DFT results

MACE-MPA-0+D3(BJ) (machine-learned potential) predicts that Ag3SSe3Ta in No. 160 has an E_f of -0.34 eV/atom.
mBJ predicts that Ag2Ga2SSeTe2 in No. 5 (-0.5% biaxial strain in the (001) plane) has a calculated minimum direct energy gap of 1.536 eV.
DFT (PBEsol) gives AlGa3In2Sb6 in No. 1 (remark: doubtful: the gap is so narrow that the bands may be crossed or inverted) a calculated Eg of 0.04 eV.
hybrid DFT (HSE06) gives ordered Zr0.75Ti0.25N in No. 25 an electronic DOS in a window of about ±0.2 eV centered on the Fermi energy of 0.210 states/eV per atom.
hybrid DFT (HSE06) predicts that Nb2ZnGa5 in Cmmm (on the lattice of Hf2ZnGa5) has an electronic DOS in a window of about ±0.2 eV centered on the Fermi energy of 0.258 states/eV per atom.
hybrid DFT (HSE06) gives Mg6S5Se in No. 189 an E_f of -1.53 eV/atom.
SCAN predicts that C4CaCdN4S4 in No. 5 (remark: doubtful: it includes the strain energy of another functional's geometry) has an E_f of -0.25 eV/atom.
DFT (LDA) predicts that L12 Pt3In in Pm-3m (+3.6% uniaxial strain along [001], other dimensions held) has an electronic DOS in a window of about ±0.2 eV centered on the Fermi energy of 0.780 states/eV per atom, a Fermi-surface average of vF of 3.821 10⁵ m/s, an energy relative to the unstrained structure of 18.93 meV per atom and a stress along the uniaxial loading direction (positive for tension) of 10.09 GPa.
evGW@r2SCAN predicts that BSe in R3m has a calculated Eg of 3.16 eV.
DFT (PBEsol) gives InNbO4 in No. 216 (remark: without LO-TO splitting) an ω_max(Γ) of 976 1/cm. When InNbO4 (P2/c) is measured, the highest zone-centre phonon is 817 cm⁻¹ (powder, Raman spectroscopy).
BEEF-vdW predicts that O10Ta3V in No. 1 has a directionally averaged hole effective mass (harmonic mean) of 3.894 m₀ and a formation energy referenced to the C2/c phases of Ta2O5 and V2O5 of 16.40 meV per atom.
PET-MAD-S 1.6 (machine-learned potential) predicts that Hf2MoAu in P4/mmm (remark: without LO-TO splitting) has an ω_max(Γ) of 207 1/cm.
PET-OMat-S (machine-learned potential) predicts that CoCu2 in No. 189 has an E_f of 0.22 eV/atom.
BEEF-vdW gives Cs2N2Te in No. 166 an E_f of -0.70 eV/atom.
DFT (PBEsol) gives rock-salt MgSe in Fm-3m a volume per atom of 20.2 Å³ per atom.
r2SCAN+D3(BJ) gives Hf2PtS4Se2 in No. 156 an a of 3.643 Å, a lattice parameter c of 17.34 Å, a volumetric mass density of 6.985 g/cm3 and an average nearest-neighbor distance of 2.520 Å.
r2SCAN+D3(BJ) gives S4Se2Ti3 in No. 156 (on the lattice of Hf3S4Se2) an average nearest-neighbor distance of 2.501 Å and a mean Ti-site bond distance (CN = 6) of 2.518 Å.
DFT (PBEsol) predicts that Ag3As2Cs3 in No. 166 (on the lattice of Cs3Ag3P2) (remark: without LO-TO splitting) has an ω_max(Γ) of 242 1/cm.
PET-OMat-S (machine-learned potential) predicts that ScTi2B6 in P6/mmm has a lowest zone-centre optic mode frequency (negative when imaginary) of 305.3 1/cm.
OFR2 gives AlBa2Ca in No. 123 an E_f of -0.08 eV/atom.
SCAN gives GaPd2Sc in No. 123 a volume per atom of 16.0 Å³ per atom. In the lab, GaPd2Sc (Fm-3m) shows a volume of 15.97 Å³/atom (diffraction).
DFT (r2SCAN) gives Os2SiTi in No. 225 a calculated Eg of 0.00 eV.
r2SCAN+D3(BJ) predicts that ScGaTe3 in Cmc21 has an E_f of -0.91 eV/atom.
DFT (r2SCAN) predicts that CaRh2Sc in No. 123 (on the lattice of CaYRh2) has an ab-plane electron-phonon resistivity at 300 K of 4.619 micro-ohm cm, a ρph(300 K) along c of 5.002 micro-ohm cm, an EPC constant λ of 0.111 and an electronic MFP λe (T = 300 K) of 29.92 nm.
DFT (LDA) gives In4S2TeSe3 in P1 a calculated Eg of 0.65 eV.
r2SCAN+D4 gives ordered Cs0.2K0.8Cl in No. 71 (remark: doubtful) a directionally averaged hole effective mass (harmonic mean) of 1.324 m₀.
DFT (r2SCAN) predicts that Ga2GeIn in No. 47 has a volume per atom of 20.8 Å³ per atom.
vdW-DF3-opt1 predicts that GaN4Sc2Y in No. 160 has a directionally averaged hole effective mass (harmonic mean) of 0.683 m₀.
rVV10 gives FeB2 in P6/mmm a lowest zone-centre optic mode frequency (negative when imaginary) of 301.6 1/cm.
DFT (r2SCAN) gives Al2Ir2NiZnZr3 in No. 38 (on the lattice of Ti3Ir2NiZnAl2) an average nearest-neighbor distance of 2.541 Å and a mean Zr-site bond distance (CN = 13) of 2.816 Å.
HSEsol gives Ti2Pt2NiCuAl2 in P-4m2 (-1% uniaxial strain along [001]) an electronic DOS in a window of about ±0.2 eV centered on the Fermi energy of 0.380 states/eV per atom, an energy relative to the unstrained structure of 0.346 meV per atom and a stress along the uniaxial loading direction (positive for tension) of -0.411 GPa.
PET-MAD-S 1.6 (machine-learned potential) predicts that Al2Cu2Rh in No. 156 has a shear modulus (VRH average) of 52.40 GPa, a Young's modulus (Voigt–Reuss–Hill average) of 139.0 GPa, a single-crystal elastic constant C11 of 198.1 GPa, a single-crystal elastic constant C12 of 113.7 GPa, a single-crystal elastic constant C13 of 75.75 GPa and a single-crystal elastic constant C33 of 274.1 GPa.